Task: estimate the r2SCAN result for cubic Sr8Ti7SiO24 (Pm-3m).
Answer: E_f -3.40 eV atom⁻¹

Q: What does r2SCAN give for hexagonal Zr2In intermetallic (P63/mmc)?
A: The magnetization M is 0.00 μ_B/atom.

Task: estimate the r2SCAN result for tetragonal radium magnesium germanide (RaMgGe) (P4/nmm).
Answer: B0 31 GPa

Q: What does r2SCAN give for the (101) surface of Cr2SnO6 (P42/mnm)?
A: The E_vac − EF is 6.58 eV.

Q: What does r2SCAN give for orthorhombic cesium cobalt oxide (CsCo3O6) (Cmcm)?
A: The modulus of rigidity is 31 GPa and the E is 81 GPa.

Task: estimate the r2SCAN result for monoclinic Os3As4S2 (P21/c) (remark: the magnetic order is undecided).
Answer: highest magnetic moment on any atom 0.47 Bohr magnetons, saturation magnetization 0.00 T, absolute DOS spin polarization at EF 0.00 % and E(lowest non-FM order) − E(FM) -4 meV per magnetic atom

Task: estimate the r2SCAN result for calcium metaborate(I).
Answer: average volume per atom 11.0 Å³/atom
When CaB2O4 (Pbcn) is measured, the volume is 10.98 Å³/atom (diffraction).

Q: What does DD-r2SCANH with spin-orbit coupling give for Mg9CdZn10O20 (Pm)?
A: The calculated band gap is 4.85 eV.